Simulation summary

| formula | space group | case | method | remark | result | measured |
|---|---|---|---|---|---|---|
| tetragonal sodium hexafluorostannate | No. 136 | - | PBEsol | - | calculated widest gap in the density of states around E_F 5.221 eV; calculated HOMO-LUMO energy gap ΔE_HL 5.221 eV | - |
| tetragonal zinc orthotitanate | No. 95 | Bi substituting for Zn (6-fold site), 1 of 8 replaced | AM05 | - | calculated widest gap in the density of states around E_F 1.563 eV; calculated HOMO-LUMO energy gap ΔE_HL 0.000 eV | undoped Zn2TiO4 (cubic inverse spinel, Fd-3m): optical gap = 3.44 eV (direct Tauc plot, phase assigned within multiphase powder, diffuse reflectance Tauc plot) |
| rhombohedral Zn7S4Se3 | No. 160 | - | HSE12s | - | calculated widest gap in the density of states around E_F 2.771 eV; calculated HOMO-LUMO energy gap ΔE_HL 2.771 eV | - |
| monoclinic CaSb2O4 | No. 12 | - | GW (G0W0 from r²SCAN) | - | calculated widest gap in the density of states around E_F 4.158 eV; calculated HOMO-LUMO energy gap ΔE_HL 4.158 eV | - |
| rhombohedral Ag3TaSSe3 | No. 160 | Mg substituting for Ag, 1 of 12 replaced | HSE06 | - | calculated widest gap in the density of states around E_F 1.462 eV; calculated HOMO-LUMO energy gap ΔE_HL 0.728 eV; net spin magnetic moment per cell 1 Bohr magnetons; largest atomic spin magnetic moment 0.406 Bohr magnetons | - |
| hexagonal La2LuScO6 | No. 187 | Ti substituting for Lu, 1 of 4 replaced | HSE06 | - | calculated widest gap in the density of states around E_F 3.267 eV; calculated HOMO-LUMO energy gap ΔE_HL 1.298 eV; net spin magnetic moment per cell 1 Bohr magnetons; largest atomic spin magnetic moment 0.065 Bohr magnetons | - |
| triclinic antimony trisulfide | No. 2 | Ge substituting for Sb (site 3 of 4), 1 of 16 replaced | HSE06+D3(BJ) | doubtful: a missing or small moment may come from starting with too little spin, or none | calculated widest gap in the density of states around E_F 2.107 eV; calculated HOMO-LUMO energy gap ΔE_HL 0.000 eV | undoped Sb2S3 (antimonite, Pnma): band gap = 1.7 eV |
| monoclinic MgCd2Zn4S7 | No. 8 | neutral S vacancy defect (site 6 of 7), 28-atom host supercell | PBEsol | - | calculated widest gap in the density of states around E_F 1.712 eV; calculated HOMO-LUMO energy gap ΔE_HL 1.712 eV | - |
| trigonal calcium magnesium nitride | No. 164 | - | HSE06 | - | calculated widest gap in the density of states around E_F 3.269 eV; calculated HOMO-LUMO energy gap ΔE_HL 3.269 eV | band gap = 3.25 eV (powder, optical reflectance) |
| zinc aluminate spinel | - | Au substituting for Al, 1 of 16 replaced | HSE06 | - | calculated widest gap in the density of states around E_F 2.488 eV; calculated HOMO-LUMO energy gap ΔE_HL 2.488 eV; net spin magnetic moment per cell 2 Bohr magnetons; largest atomic spin magnetic moment 0.943 Bohr magnetons | - |
| beta-tungsten trioxide | No. 60 | - | B3PW91 | - | calculated widest gap in the density of states around E_F 2.958 eV; calculated HOMO-LUMO energy gap ΔE_HL 2.958 eV | WO3 (P21/c): band gap = 2.7 eV (indirect) |
| ScSbSeTe2 | - | Bi substituting for Se in a sheet, 1 in 4 | N12 | - | calculated widest gap in the density of states around E_F 0.546 eV; calculated HOMO-LUMO energy gap ΔE_HL 0.000 eV | - |
| monoclinic Sr2YAgSe4 | No. 10 | - | DD-RSH-CAM | - | calculated widest gap in the density of states around E_F 1.995 eV; calculated HOMO-LUMO energy gap ΔE_HL 1.995 eV | - |
| MnPbTeO6 | P312 | F substituting for O, 5.56% F | HSE06 | not the ground state | calculated widest gap in the density of states around E_F 2.461 eV; calculated HOMO-LUMO energy gap ΔE_HL 2.461 eV; net spin magnetic moment per cell 10 Bohr magnetons; largest atomic spin magnetic moment 3.478 Bohr magnetons | - |
| rhombohedral Na2TiTeO6 | No. 146 | neutral Te vacancy defect, 40-atom host supercell | HSE06 | doubtful | calculated widest gap in the density of states around E_F 1.840 eV | - |
| orthorhombic vanadium monoselenide | No. 63 | - | HSE06 | - | calculated widest gap in the density of states around E_F 2.466 eV; calculated HOMO-LUMO energy gap ΔE_HL 2.466 eV; largest atomic spin magnetic moment 2.613 Bohr magnetons | - |